Simulation summary

| compound | space group | system | functional | calculated energy gap [eV] | experiment |
|---|---|---|---|---|---|
| orthorhombic K$_2$Li$_2$TiTe$_4$ | C222, no. 21 | - | hybrid DFT (HSE06) | 1.83 | - |
| orthorhombic AgAlO$_2$ | Pna2$_1$, no. 33 | [001] axis strained uniaxially by +1.5% | vdW-DF-C09 | 0.80 | unstrained AgAlO2 (Pna21): band gap 2.95 eV (powder) |